DFT results

- NaCl-type YBi(001) surface, 12.5 Å thick film: DFT-PBE theoretical band gap 0.00 eV [observed: bulk YBi (Fm-3m): band gap 0 eV (metallic, no gap)]